{"compound": "Cd2ZnTe3", "space_group": "Cc", "method": "r²SCAN+rVV10", "compression modulus [GPa]": 46}
{"compound": "chalcopyrite CdGeP2", "space_group": "I-42d", "system": "(110) surface", "method": "r²SCAN+rVV10", "surface energy [J m-2]": 0.8}
{"compound": "ilmenite CdTiO3", "space_group": "R-3", "method": "derived from the RPA on formation and cohesion (on r²SCAN's orbitals)", "RPA formation energy per O atom [eV]": -4.13}
{"compound": "FeSiB", "space_group": "C2/m", "system": "double counting: fixed, bands: pbesol, kelvin: 300", "method": "PBEsol+DMFT at 300 K with a fixed double counting", "magnetic-ion PDOS normalized to the total DOS at the poorer DMFT gap edge (0 when the gap is absent or determined by a wide band) [%]": 0.00}
{"compound": "YNi6Zn6", "space_group": "Immm", "system": "(001) surface, no spin", "method": "r2SCAN meta-GGA", "surface energy [J m-2]": 1.6}
{"compound": "MgCo", "space_group": "Fd-3m", "method": "r2SCAN meta-GGA", "volume per atom [A^3/atom]": 15, "measured": "volume 15.57 Å³/atom (diffraction)"}
{"compound": "Li2YS3", "space_group": "P-1", "method": "r2SCAN meta-GGA", "net magnetization [Bohr magnetons per atom]": 0.0}
{"compound": "MgCN2", "space_group": "R-3m", "method": "HSE06 hybrid DFT", "calculated E_g [eV]": 5.0}
{"compound": "Mn3CoSi", "space_group": "P213", "method": "r2SCAN meta-GGA", "compression modulus [GPa]": 131}
{"compound": "FeAl12", "space_group": "Im-3", "method": "r2SCAN meta-GGA", "theoretical density [g/cm3]": 3.08, "energy above the lowest-energy combination of other phases [meV per atom]": 24, "energy of cohesion [eV per atom]": 3.72, "electronic DOS g(E_F) [per eV per atom]": 0.21}
{"compound": "rock-salt PbTe", "space_group": "Fm-3m", "method": "AFQMC on cohesion (against r²SCAN+rVV10)", "AFQMC correction to E_coh [eV per atom]": -0.02}
{"compound": "YZr2N3 (10-12)", "space_group": "P-3m1", "method": "r2SCAN meta-GGA", "surface energy [J m-2]": 1.4}
{"compound": "ordered ScSe0.25S0.75", "space_group": "R-3m", "method": "r²SCAN+rVV10", "volume per atom [A^3/atom]": 18}
{"compound": "Ag2GaAlSe4 (110)", "space_group": "I-4", "method": "r2SCAN meta-GGA", "surface energy [J m-2]": 0.6}
{"compound": "Ta2Te", "space_group": "P4/nmm", "method": "rev-vdW-DF2", "net magnetization [Bohr magnetons per atom]": 0.0}
{"compound": "ZnMnTi2O6", "space_group": "R3", "method": "PBEsol+DMFT at 600 K", "magnetic-ion PDOS normalized to the total DOS at the poorer DMFT gap edge (0 when the gap is absent or determined by a wide band) [%]": 1}